Simulation summary

PBEsol gives Ga4N2PAs in No. 6 a formation energy of -0.17 eV/atom.
PBEsol predicts that CuPt7 in Fm-3m has a density of states within about 0.2 eV of the Fermi energy of 1.173 states/eV per atom.
MACE-MPA-0+D3(BJ) (machine-learned potential) gives MgSc2SiO6 in No. 187 a polycrystalline shear modulus in the Voigt-Reuss-Hill approximation of 47.74 GPa, a Young's modulus E in the Hill approximation of 131.2 GPa, an elastic constant C11 of 218.7 GPa, an elastic constant C12 of 189.0 GPa, an elastic constant C13 of 122.2 GPa and an elastic constant C33 of 267.0 GPa.
PBEsol+D3 gives LiGaS2 in No. 160 a computed E_g^dir of 1.551 eV. Measurements on LiGaS2 (Pna21) find a band gap of 3.93 eV (300 K, optical absorption).
PBEsol predicts that NiAs-type MoN (+4.5% uniaxial strain parallel to [11-20]) has a density of states within about 0.2 eV of the Fermi energy of 0.485 states/eV per atom, a mean carrier speed at the Fermi energy of 6.654 10⁵ m/s, a strain energy per atom of 28.17 meV/atom and a uniaxial stress (tension positive) of 20.20 GPa.
PBEsol gives MgCdW2O6 in No. 31 (-3.6% equibiaxial strain in (010)) a maximum first-shell Mg–neighbour separation r_max of 2.520 angstrom and an ε_zz (z normal to the (010) plane) of 4.263 %.
PBEsol predicts that Ti2MoN3 in No. 139 (8 GPa) has a density of states within about 0.2 eV of the Fermi energy of 0.509 states/eV per atom.
r2SCAN predicts that ordered Ge0.75Si0.25 in No. 187 (uniaxially strained by +2% along [0001], zero transverse strain) has a strain energy per atom of 4.766 meV/atom and a uniaxial stress (tension positive) of 3.620 GPa.
AM05+U gives Li3Fe3PdO8 in No. 166 ((0001)-plane biaxial strain: +1.6%, cell clamped out of plane) a net magnetic moment μ of 1.00 μ_B/atom.
PBEsol predicts that Ba2PbHfO6 in No. 123 (remark: doubtful) has a hole effective mass m_h* harmonically averaged over directions of 1.031 mₑ.
PBE predicts that wurtzite CdS in P63mc (remark: without LO-TO splitting) has an ω_max(Γ) of 280 cm-1. In experiments on CdS (F-43m), the highest zone-centre phonon is 246 cm⁻¹ (film, 4.1 nm, 100 K, in situ resonant Raman).
PBEsol gives CdHgSSe in No. 160 a lowest zone-center optical phonon frequency (negative if imaginary) of 28.59 cm-1.
revPBE gives beta-MoSi2 a cell volume per atom of 13.6 Å3/atom. As measured, MoSi2 (I4/mmm) has a volume of 13.42 Å³/atom (diffraction).
PBEsol predicts that rutile GeO2 (-0.75% uniaxial strain parallel to [001]) has a lowest zone-center optical phonon frequency (negative if imaginary) of 148.1 cm-1, an orientationally averaged electronic relative permittivity ε_r,∞ of 4.367 and a long-wavelength index of refraction (isotropic average) of 2.090. Experiment gives unstrained GeO2 (P42/mnm) an electronic permittivity of 4.4 (along c). Experiment gives unstrained GeO2 (crystalline, 6-coordinated Ge, P42/mnm) a refractive index of 2.016 (at 589 nm, mean over crystal directions if anisotropic).
SCAN gives InB3N2As2 in No. 156 (remark: doubtful: it includes the strain energy of another functional's geometry) a formation energy of 0.68 eV/atom.
optB88-vdW gives AuBiPF in No. 156 a density of states within about 0.2 eV of the Fermi energy of 0.521 states/eV per atom and a mean carrier speed at the Fermi energy of 5.229 10⁵ m/s.
PBEsol gives YTi2NbO8 in No. 82 (remark: doubtful) a CBM effective mass of 1.53 mₑ.
PBEsol predicts that Ba3Sn2 in No. 96 (uniaxially strained by +1% along [001], zero transverse strain) has a computed E_g^dir of 0.575 eV.
HSE06+D3(BJ) gives w-BN (+0.5% equibiaxial strain in (10-10)) a computed E_g^dir of 9.929 eV. In experiments on BN (hexagonal layered, P63/mmc), the smallest direct gap is 6.36 eV (film, 300 K, photocurrent excitation spectroscopy).
PET-OMAD-S (machine-learned potential) gives W6CdSiSe6 in No. 174 a formation energy of -0.07 eV/atom.
PBEsol gives cubic Laves phase YIr2 ((001)-plane biaxial strain: +1%, cell clamped out of plane) a computed E_g of 0.00 eV. Measurements on unstrained YIr2 (Fd-3m) find a band gap of 0 eV (a metal, no gap).
r2SCAN predicts that AgInSn2 in No. 187 (-2% uniaxial strain parallel to [11-20]) has a cell volume per atom of 26.0 Å3/atom.
PBEsol predicts that In2PO5 in No. 2 ((001)-plane biaxial strain: -1.5%, cell clamped out of plane) (remark: doubtful) has a hole effective mass m_h* harmonically averaged over directions of 2.132 mₑ.
WC gives a 2D sheet of MnBi2Te4 an ionization energy of 4.85 eV.
PBEsol predicts that LiSbS2 in R-3m (on the lattice of LiSbSe2) has a computed E_g^dir of 1.024 eV.
PW91 predicts that AgCu3In2 in No. 38 has a density of states within about 0.2 eV of the Fermi energy of 0.245 states/eV per atom.
PET-OMat-S+D3(BJ) (machine-learned potential) gives ZrSi5N8 in I-4 a lowest zone-center optical phonon frequency (negative if imaginary) of 55.88 cm-1.
PBE gives YCuOTe in Pmm2 a formation energy of -1.49 eV/atom.
WC predicts that AlNbO4 in P-4m2 has a computed E_g of 2.16 eV.
MACE-MPA-0 (machine-learned potential) predicts that SnHf5N8 in No. 166 (-3% equibiaxial strain in (0001)) has a cell volume per atom of 12.8 Å3/atom.
PBE predicts that Re2Cr in No. 164 (-2.4% equibiaxial strain in (10-10)) has a cell volume per atom of 13.7 Å3/atom.
GW (G0W0@LDA) gives ZnSe in No. 129 (+3% equibiaxial strain in (001)) a computed E_g^dir of 1.857 eV. As measured, unstrained ZnSe (F-43m) has a band gap of 2.6 eV (300 K).